DFT results

Measurements on SiC (R3m) find a = 3.08, c = 129 Å (51R). Measurements on SiC (2H wurtzite, P63mc) find a density of 3.2 g/cm³ (single crystal, X-ray density, X-ray diffraction). We ran PBEsol on 57R-silicon carbide (R3m, rhombohedral) and found that its lattice parameter a is 3.081 Å, its lattice constant c is 143.6 Å, its mass density is 3.216 g/cm³, its average distance from each atom to its closest neighbor is 1.886 Å and its minimum pair distance r_min around Si sites is 1.885 Å.

When trigonal BaSr2Ti3O9 (P-3m1, trigonal) (+2% equibiaxial strain in (11-20)) is calculated with PBEsol, the lattice parameter a is 5.610 Å, the lattice constant c is 6.918 Å, the mass density is 5.372 g/cm³, the average distance from each atom to its closest neighbor is 2.127 Å, the shortest Sr–neighbor distance in the first coordination shell is 2.738 Å and the longest Sr bond length in the first coordination shell is 2.843 Å.

We ran PBEsol on orthorhombic Hf3TiO8 (Immm, orthorhombic) (uniaxial strain ε = -3% along [100]) and found that its lattice parameter a is 6.088 Å, its unit-cell edge length b is 6.801 Å, its lattice constant c is 6.787 Å, its mass density is 8.406 g/cm³, its average distance from each atom to its closest neighbor is 1.998 Å and its shortest Ti–neighbor distance in the first coordination shell is 1.948 Å.

We ran PBEsol on MgZn4O5 (R3m) (+1% biaxial strain in the (0001) plane) and found that its lattice parameter a is 3.255 Å, its lattice constant c is 39.00 Å, its mass density is 5.093 g/cm³, its average distance from each atom to its closest neighbor is 1.975 Å, its shortest Zn–neighbor distance in the first coordination shell is 1.972 Å and its longest Zn bond length in the first coordination shell is 1.986 Å.

When Cs2LiFe3F12 (C2/m) is calculated with PBE+U, the lattice parameter a is 12.78 Å, the unit-cell edge length b is 7.492 Å, the lattice constant c is 7.406 Å and the cell angle beta (conventional cell) is 124.5 °.

When tetragonal Cu2ZrPd (P4/mmm, tetragonal) is calculated with PBEsol, the lattice parameter a is 4.218 Å, the lattice constant c is 3.319 Å, the mass density is 9.133 g/cm³ and the average distance from each atom to its closest neighbor is 2.684 Å.

We ran PBEsol on monoclinic InGaScAlO6 (Cm, monoclinic) and found that its lattice parameter a is 11.76 Å, its unit-cell edge length b is 3.101 Å, its lattice constant c is 6.463 Å, its mass density is 5.186 g/cm³, its average distance from each atom to its closest neighbor is 1.918 Å and its cell angle beta (conventional cell) is 106.8 °.

We ran PBE on monoclinic MoFeB8 (C2/m, monoclinic) (uniaxial strain ε = -0.75% along [010]) and found that its lattice parameter a is 7.370 Å, its unit-cell edge length b is 2.984 Å, its lattice constant c is 7.284 Å, its mass density is 4.993 g/cm³, its average distance from each atom to its closest neighbor is 1.809 Å and its shortest B–neighbor distance in the first coordination shell is 1.719 Å.

When monoclinic AlBN2 (C2/m, monoclinic) is calculated with rev-vdW-DF2, the lattice parameter a is 13.28 Å, the unit-cell edge length b is 2.757 Å, the lattice constant c is 5.013 Å, the mass density is 2.507 g/cm³, the average distance from each atom to its closest neighbor is 1.538 Å and the cell angle beta (conventional cell) is 108.2 °.

We ran r²SCAN on monoclinic Zn2Ge2AsP3 (C2, monoclinic) (P = 4.5 GPa) and found that its lattice parameter a is 11.95 Å, its unit-cell edge length b is 5.400 Å, its lattice constant c is 5.420 Å, its mass density is 4.722 g/cm³, its average distance from each atom to its closest neighbor is 2.315 Å and its shortest As–neighbor distance in the first coordination shell is 2.385 Å.

Experiment gives unstrained Zr2CSn (MAX phase, P63/mmc) a = 3.35, c = 14.57 Å. Experiment gives unstrained Zr2CSn (P63/mmc) a density of 7.2 g/cm³ (theoretical density from lattice parameters). When Zr2CSn MAX phase (-0.75% equibiaxial strain in (0001)) is calculated with r²SCAN, the lattice parameter a is 3.354 Å, the lattice constant c is 14.72 Å, the mass density is 7.254 g/cm³, the average distance from each atom to its closest neighbor is 2.507 Å, the shortest Zr–neighbor distance in the first coordination shell is 2.308 Å and the longest Zr bond length in the first coordination shell is 2.308 Å.

Measurements on unstrained KAlMo2O8 (P-3m1) find a = 5.545, c = 7.07 Å (X-ray diffraction) and a density of 3.42 g/cm³ (directly measured density). We ran PBE on KAlMo2O8 (P-3m1) (+2.4% biaxial strain in the (0001) plane) and found that its lattice parameter a is 5.743 Å, its lattice constant c is 7.189 Å, its mass density is 3.121 g/cm³, its average distance from each atom to its closest neighbor is 1.885 Å, its shortest K–neighbor distance in the first coordination shell is 2.958 Å and its longest K bond length in the first coordination shell is 3.860 Å.

When monoclinic ScCu3In2O6 (C2/m, monoclinic) (-1.2% equibiaxial strain in (001)) is calculated with PBEsol, the lattice parameter a is 16.86 Å, the unit-cell edge length b is 3.235 Å, the lattice constant c is 6.066 Å, the mass density is 5.911 g/cm³, the average distance from each atom to its closest neighbor is 1.904 Å and the shortest Cu–neighbor distance in the first coordination shell is 1.818 Å.

When tetragonal RuNiSi4 (P4/mmm, tetragonal) (-1.5% equibiaxial strain in (110)) is calculated with PBE, the lattice parameter a is 3.898 Å, the lattice constant c is 5.591 Å, the mass density is 5.322 g/cm³, the average distance from each atom to its closest neighbor is 2.371 Å, the shortest Si–neighbor distance in the first coordination shell is 2.356 Å and the longest Si bond length in the first coordination shell is 2.943 Å.

When trigonal Ti8Al4CN3 (P-3m1, trigonal) (+1% equibiaxial strain in (0001)) is calculated with r²SCAN, the lattice parameter a is 3.031 Å, the lattice constant c is 27.10 Å, the mass density is 4.197 g/cm³, the average distance from each atom to its closest neighbor is 2.278 Å, the shortest C–neighbor distance in the first coordination shell is 2.099 Å and the longest C bond length in the first coordination shell is 2.099 Å.

We ran PBEsol on rhombohedral Au2In3Sb (R3m, rhombohedral) and found that its lattice parameter a is 4.649 Å, its lattice constant c is 23.01 Å, its mass density is 9.946 g/cm³, its average distance from each atom to its closest neighbor is 2.830 Å, its shortest Sb–neighbor distance in the first coordination shell is 2.857 Å and its longest Sb bond length in the first coordination shell is 2.869 Å.

When Hg4Zn4S7Se (P3m1) is calculated with PBE, the lattice parameter a is 4.049 Å, the lattice constant c is 26.86 Å, the mass density is 5.953 g/cm³, the average distance from each atom to its closest neighbor is 2.452 Å, the shortest Zn–neighbor distance in the first coordination shell is 2.344 Å and the longest Zn bond length in the first coordination shell is 2.485 Å.

When tetragonal Ba2TiSnO6 (P4/mmm, tetragonal) (P = 8 GPa) is calculated with PBEsol, the lattice parameter a is 5.635 Å, the lattice constant c is 4.001 Å, the mass density is 7.023 g/cm³, the average distance from each atom to its closest neighbor is 2.132 Å, the shortest Ba–neighbor distance in the first coordination shell is 2.817 Å and the longest Ba bond length in the first coordination shell is 2.824 Å.

We ran PBEsol on trigonal GaAlCO (P3m1, trigonal) and found that its lattice parameter a is 3.295 Å, its lattice constant c is 5.092 Å, its mass density is 4.326 g/cm³, its average distance from each atom to its closest neighbor is 1.915 Å, its shortest Al–neighbor distance in the first coordination shell is 1.931 Å and its longest Al bond length in the first coordination shell is 1.958 Å.

When monoclinic BaSrGa8 (C2/m, monoclinic) (uniaxial strain ε = -1% along [100]) is calculated with PBE, the lattice parameter a is 11.63 Å, the unit-cell edge length b is 4.654 Å, the lattice constant c is 9.041 Å, the mass density is 5.742 g/cm³, the average distance from each atom to its closest neighbor is 2.789 Å and the shortest Ba–neighbor distance in the first coordination shell is 3.502 Å.

We ran r²SCAN on tetragonal SrTi2SnO6 (P4/mmm, tetragonal) (P = 3 GPa) and found that its lattice parameter a is 3.896 Å, its lattice constant c is 7.799 Å, its mass density is 5.583 g/cm³, its average distance from each atom to its closest neighbor is 2.108 Å, its shortest Sn–neighbor distance in the first coordination shell is 2.755 Å and its longest Sn bond length in the first coordination shell is 2.773 Å.

We ran PBE on MnNi3 (P4/mmm) and found that its lattice parameter a is 2.513 Å, its lattice constant c is 7.085 Å, its mass density is 8.575 g/cm³ and its average distance from each atom to its closest neighbor is 2.503 Å.

When monoclinic Ag2CuSn (P21/m, monoclinic) (+4.5% equibiaxial strain in (100)) is calculated with LDA, the lattice parameter a is 4.567 Å, the unit-cell edge length b is 4.689 Å, the lattice constant c is 6.253 Å, the mass density is 9.871 g/cm³, the average distance from each atom to its closest neighbor is 2.681 Å and the shortest Ag–neighbor distance in the first coordination shell is 2.655 Å.

We ran PBEsol on trigonal InAlAsSb (P3m1, trigonal) (uniaxial strain ε = +0.5% along [11-20]) and found that its lattice parameter a is 4.294 Å, its lattice constant c is 7.130 Å, its mass density is 4.919 g/cm³, its average distance from each atom to its closest neighbor is 2.610 Å, its shortest Al–neighbor distance in the first coordination shell is 2.567 Å and its longest Al bond length in the first coordination shell is 2.668 Å.

We ran PBE+D3(BJ) on hexagonal MoReSe4 (P-6m2, hexagonal) (P = 1.5 GPa) and found that its lattice parameter a is 3.232 Å, its lattice constant c is 12.47 Å, its mass density is 8.800 g/cm³, its average distance from each atom to its closest neighbor is 2.520 Å, its shortest Re–neighbor distance in the first coordination shell is 2.523 Å and its longest Re bond length in the first coordination shell is 2.523 Å.

Experiment gives unstrained PtSb (NiAs type, P63/mmc) a = 4.13, c = 5.472 Å. When NiAs-type PtSb (P63/mmc, hexagonal) (+1% equibiaxial strain in (0001)) is calculated with r²SCAN, the lattice parameter a is 4.217 Å, the lattice constant c is 5.485 Å, the mass density is 12.46 g/cm³, the average distance from each atom to its closest neighbor is 2.768 Å, the shortest Sb–neighbor distance in the first coordination shell is 2.794 Å and the longest Sb bond length in the first coordination shell is 2.794 Å.

We ran r²SCAN on tetragonal Co2Pt3Si10 (I4/mmm, tetragonal) and found that its lattice parameter a is 3.860 Å, its lattice constant c is 29.06 Å, its mass density is 7.547 g/cm³, its average distance from each atom to its closest neighbor is 2.373 Å, its shortest Si–neighbor distance in the first coordination shell is 2.313 Å and its longest Si bond length in the first coordination shell is 2.730 Å.

In experiments on SiO2 (C2221), a = 5.034, b = 8.755, c = 8.212 Å (diffraction, on the paper's own axes). In experiments on unstrained SiO2 (α-tridymite, C2221), the density is 2.26 g/cm³. We ran r²SCAN on SiO2 (C2221) (+3% uniaxial strain along [001]) and found that its lattice parameter a is 5.001 Å, its unit-cell edge length b is 8.759 Å, its lattice constant c is 8.453 Å, its mass density is 2.156 g/cm³, its average distance from each atom to its closest neighbor is 1.609 Å and its shortest O–neighbor distance in the first coordination shell is 1.606 Å.

When tetragonal Bi2CoNiO6 (P4mm, tetragonal) (uniaxial strain ε = +1% along [001]) is calculated with rev-vdW-DF2, the lattice parameter a is 3.704 Å, the lattice constant c is 8.510 Å, the mass density is 8.983 g/cm³, the average distance from each atom to its closest neighbor is 1.983 Å, the shortest Co–neighbor distance in the first coordination shell is 1.831 Å and the longest Co bond length in the first coordination shell is 1.879 Å.

We ran PBE on hexagonal Zr2MnAs2 (P63/mmc, hexagonal) and found that its lattice parameter a is 4.121 Å and its lattice constant c is 12.05 Å.

When cubic PZT 50/50 (Fm-3m, cubic) (P = 2.5 GPa) is calculated with r²SCAN, the lattice parameter a is 8.057 Å, the mass density is 8.248 g/cm³, the average distance from each atom to its closest neighbor is 2.145 Å, the shortest Pb–neighbor distance in the first coordination shell is 2.849 Å, the longest Pb bond length in the first coordination shell is 2.849 Å and the dilatation ΔV/V is -1.330 %.

When tetragonal ZnHgSe2 (P-4m2, tetragonal) is calculated with LDA, the lattice parameter a is 4.099 Å, the lattice constant c is 5.892 Å, the mass density is 7.112 g/cm³ and the average distance from each atom to its closest neighbor is 2.480 Å.